body-centered cubic tantalum (biaxial ε_∥ = -0.5%, (001) plane) was studied in r2SCAN meta-GGA, where its density of states within about 0.2 eV of the Fermi level equals 1.250 states/eV per atom, its mean Fermi velocity equals 6.212 10⁵ m/s, its Drude plasma energy (mean over directions) equals 8.889 eV, its Drude plasma energy (in the basal plane) equals 8.936 eV, its Drude plasma energy (along c) equals 8.794 eV and its resistivity times mean free path, ρλ (mean over directions) equals 4.316 10⁻¹⁶ Ω m². In experiments on unstrained Ta (Im-3m), the plasma energy is 7.2 eV (295 K, Drude fit).
Within DFT (PBEsol), γ-titanium aluminide (space group P4/mmm) (biaxial ε_∥ = +3%, (001) plane) is found to have a density of states within about 0.2 eV of the Fermi level of 0.925 states/eV per atom, a mean Fermi velocity of 3.626 10⁵ m/s, a Drude plasma energy (mean over directions) of 4.760 eV, a Drude plasma energy (in the basal plane) of 4.961 eV, a Drude plasma energy (along c) of 4.329 eV and a resistivity times mean free path, ρλ (mean over directions) of 8.886 10⁻¹⁶ Ω m².
antimony monoiodide (SbI) (space group P6_3/mmc) was studied in WC, where its density of states within about 0.2 eV of the Fermi level equals 0.545 states/eV per atom.
Within r2SCAN meta-GGA, AlB2-type ZrB2 (space group P6/mmm) is found to have a density of states within about 0.2 eV of the Fermi level of 0.100 states/eV per atom, a Drude plasma energy (mean over directions) of 4.556 eV, a Drude plasma energy (in the basal plane) of 4.619 eV, a Drude plasma energy (along c) of 4.429 eV, a resistivity times mean free path, ρλ (mean over directions) of 22.73 10⁻¹⁶ Ω m² and a resistivity times mean free path, ρλ (in the basal plane) of 22.14 10⁻¹⁶ Ω m².
Ga2Cd2Sr (space group I4/mmm) was studied in optB88-vdW, where its density of states within about 0.2 eV of the Fermi level equals 0.346 states/eV per atom.
Within r2SCAN meta-GGA, CsCl-type MgRh (remark: doubtful) is found to have a density of states within about 0.2 eV of the Fermi level of 0.484 states/eV per atom and a mean Fermi velocity of 7.452 10⁵ m/s.
Within WC, lead (Pb) (space group Im-3m) is found to have a density of states within about 0.2 eV of the Fermi level of 0.578 states/eV per atom and a mean Fermi velocity of 13.44 10⁵ m/s.
Within PBE+SOC, rock salt hafnium nitride (space group Fm-3m) (biaxial ε_∥ = -3.6%, (110) plane) is found to have a density of states within about 0.2 eV of the Fermi level of 0.276 states/eV per atom and a mean Fermi velocity of 11.28 10⁵ m/s.
Within PW91+SOC, TaC2 (space group P6/mmm) is found to have a density of states within about 0.2 eV of the Fermi level of 0.458 states/eV per atom and a mean Fermi velocity of 7.449 10⁵ m/s.
Within DFT (PBE), TiCu2Al (space group P2/m) (on the lattice of NiCu2Al) is found to have a density of states within about 0.2 eV of the Fermi level of 0.741 states/eV per atom.
Zr2HfN3 (space group I4/mmm) was studied in DFT (PBEsol), where its density of states within about 0.2 eV of the Fermi level equals 0.306 states/eV per atom, its shear modulus (Hill average) equals 164.9 GPa, its Young's modulus (Hill average) equals 412.6 GPa, its elastic constant C11 equals 487.4 GPa, its elastic constant C12 equals 229.7 GPa and its elastic constant C13 equals 111.5 GPa.
Within PBE+SOC, AlB2-type hafnium diboride (space group P6/mmm) ([1-100]–[11-20] shear strain: +4.5%) is found to have a density of states within about 0.2 eV of the Fermi level of 0.097 states/eV per atom.
HfSiC2 (space group P-4m2) (in the unit cell of GeSiC2) was studied in DFT (PBEsol), where its density of states within about 0.2 eV of the Fermi level equals 0.080 states/eV per atom.
CrB-type tantalum monoboride was studied in r2SCAN meta-GGA, where its density of states within about 0.2 eV of the Fermi level equals 0.198 states/eV per atom, its mean Fermi velocity equals 6.796 10⁵ m/s, its Drude plasma energy (mean over directions) equals 5.171 eV and its resistivity times mean free path, ρλ (mean over directions) equals 14.29 10⁻¹⁶ Ω m².
Within DFT (PBE), fcc niobium dihydride (uniaxial [001] strain of +1.2%) is found to have a density of states within about 0.2 eV of the Fermi level of 0.328 states/eV per atom and a mean Fermi velocity of 5.470 10⁵ m/s.
HfWC2 (space group P-6m2) was studied in WC, where its density of states within about 0.2 eV of the Fermi level equals 0.617 states/eV per atom and its mean Fermi velocity equals 3.292 10⁵ m/s.
CaSi2 (space group I41/amd) was studied in DFT (PBEsol), where its density of states within about 0.2 eV of the Fermi level equals 0.262 states/eV per atom, its Drude plasma energy (mean over directions) equals 4.034 eV, its Drude plasma energy (in the basal plane) equals 4.407 eV, its Drude plasma energy (along c) equals 3.158 eV, its resistivity times mean free path, ρλ (mean over directions) equals 21.68 10⁻¹⁶ Ω m² and its resistivity times mean free path, ρλ (in the basal plane) equals 18.96 10⁻¹⁶ Ω m².
CdY (space group Pm-3m) was studied in WC, where its density of states within about 0.2 eV of the Fermi level equals 1.151 states/eV per atom and its mean Fermi velocity equals 3.027 10⁵ m/s.
AlCu (space group P6_3/mmc) was studied in DFT (PBEsol), where its density of states within about 0.2 eV of the Fermi level equals 0.320 states/eV per atom, its mean Fermi velocity equals 7.277 10⁵ m/s, its shear modulus (Hill average) equals 45.96 GPa, its Young's modulus (Hill average) equals 122.3 GPa, its elastic constant C11 equals 164.9 GPa and its elastic constant C12 equals 101.8 GPa. As measured, AlCu (body-centred orthorhombic) has a Young's modulus of 138 GPa.
Within DFT (PBEsol), W2TaNb (space group Cmm2) is found to have a density of states within about 0.2 eV of the Fermi level of 0.656 states/eV per atom, a mean Fermi velocity of 5.931 10⁵ m/s, a shear modulus (Hill average) of 93.65 GPa, a Young's modulus (Hill average) of 250.1 GPa, a Drude plasma energy (mean over directions) of 7.108 eV and a resistivity times mean free path, ρλ (mean over directions) of 7.456 10⁻¹⁶ Ω m².
Within DFT (PBEsol), NbTaV2C4 (space group P4/mmm) is found to have a density of states within about 0.2 eV of the Fermi level of 0.497 states/eV per atom, a shear modulus (Hill average) of 216.9 GPa, a Young's modulus (Hill average) of 531.3 GPa, an elastic constant C11 of 609.0 GPa, an elastic constant C12 of 226.1 GPa and an elastic constant C13 of 129.1 GPa.
NbTi2CN2 (space group I4mm) (in the unit cell of Ti2VCN2) was studied in PBE+rVV10L, where its density of states within about 0.2 eV of the Fermi level equals 0.295 states/eV per atom.
Within r2SCAN meta-GGA, Sc2Co (space group I4/mcm) is found to have a density of states within about 0.2 eV of the Fermi level of 1.092 states/eV per atom, a Drude plasma energy (mean over directions) of 3.276 eV, a Drude plasma energy (in the basal plane) of 3.668 eV, a Drude plasma energy (along c) of 2.300 eV, a resistivity times mean free path, ρλ (mean over directions) of 12.91 10⁻¹⁶ Ω m² and a resistivity times mean free path, ρλ (in the basal plane) of 10.46 10⁻¹⁶ Ω m².
Within DFT (PBEsol), B2 MgAg (space group Pm-3m) (+4.5% biaxial strain in the (001) plane, other dimensions held) is found to have a density of states within about 0.2 eV of the Fermi level of 0.291 states/eV per atom, a mean Fermi velocity of 12.44 10⁵ m/s, a Drude plasma energy (mean over directions) of 8.273 eV, a Drude plasma energy (in the basal plane) of 8.283 eV, a Drude plasma energy (along c) of 8.253 eV and a resistivity times mean free path, ρλ (mean over directions) of 9.518 10⁻¹⁶ Ω m².